{"formula": "Ni3Ir7", "sg": "C2/m, no. 12", "xc": "PBEsol", "density of states within about 0.2 eV of the Fermi energy [states/eV per atom]": 1.596, "spin polarisation of the electronic states near the Fermi level [%]": 1.47, "maximum site-projected spin moment [Bohr magnetons]": 0.204}
{"formula": "TiCsS2", "sg": "R3m, no. 160", "xc": "HSE06", "net magnetic moment μ [Bohr magnetons per atom]": 0.2}
{"formula": "zinc(II) selenide (ZnSe)", "sg": "I4/mmm, no. 139", "xc": "r2SCAN+rVV10", "average volume per atom [Å³ per atom]": 22, "measured": "ZnSe (F-43m): volume = 22.76 Å³/atom (diffraction)"}
{"formula": "NiRu3", "sg": "Pmm2, no. 25", "case": "(001) biaxial strain, ε = -0.75%", "xc": "PBEsol", "average volume per atom [Å³ per atom]": 13}
{"formula": "GeSi3C3Sn", "sg": "P3m1", "case": "-3% uniaxial strain along [0001]", "xc": "r2SCAN", "lattice constant a [Å]": 3.398, "c [Å]": 22.09, "density ρ [g cm⁻³]": 4.686, "mean nearest-neighbour distance [Å]": 1.975, "minimum first-shell distance around Sn [Å]": 2.106, "maximum first-shell bond length around tin [Å]": 2.172}
{"formula": "Co7Nb2", "sg": "C2/m, no. 12", "case": "(100) biaxial strain, ε = -1.6%", "xc": "r2SCAN", "net magnetic moment μ [Bohr magnetons per atom]": 1.0}
{"formula": "Co2RhIrMo4", "sg": "P4/mmm, no. 123", "xc": "PET-OMat-S (machine-learned potential)", "VRH shear modulus G [GPa]": 114.4, "E_Hill [GPa]": 298.7, "elastic constant C11 [GPa]": 329.3, "elastic constant C12 [GPa]": 235.6, "elastic constant C13 [GPa]": 191.8, "elastic constant C33 [GPa]": 400.7}
{"formula": "RuPN", "sg": "Pmn21", "case": "Pmn21 order", "xc": "PET-OMat-S (machine-learned potential)", "average volume per atom [Å³ per atom]": 12}
{"formula": "1T-hafnium disulphide", "xc": "r2SCAN+D3(BJ)", "computed bandgap [eV]": 1.4, "measured": "band gap = 1.96 eV (n-type)"}
{"formula": "MgPt2Ni", "sg": "P4/mmm", "case": "spins alternating (100) planes", "xc": "mBEEF", "net magnetic moment μ [Bohr magnetons per atom]": 0.0}
{"formula": "AlGaSc2N4", "sg": "P4mm, no. 99", "xc": "PBEsol", "remark": "without LO-TO splitting", "top zone-centre optical mode [cm⁻¹]": 747}
{"formula": "Ga4SbAs3", "sg": "Pm, no. 6", "xc": "PET-OMat-S+D3(BJ) (machine-learned potential)", "energy relative to the ordered P63mc structure [meV/atom]": 5.464}
{"formula": "PdRh2La2Ge3", "sg": "Amm2, no. 38", "xc": "PET-MAD-S 1.6 (machine-learned potential)", "wavenumber of the lowest-lying optical phonon at the Brillouin zone centre (negative if imaginary) [cm⁻¹]": 68.26}
{"formula": "Sb2AlNAs2", "sg": "P-3m1, no. 164", "xc": "HSE12", "density of states within about 0.2 eV of the Fermi energy [states/eV per atom]": 0.168}
{"formula": "CdMnMg2SeTe3", "sg": "Pm, no. 6", "xc": "rSCAN", "remark": "not the ground state", "net magnetic moment μ [Bohr magnetons per atom]": 0.6}
{"formula": "Ta2Na2Se3S", "sg": "P3m1, no. 156", "case": "(0001) biaxial strain, ε = +1%", "xc": "HSE06", "computed bandgap [eV]": 0.9}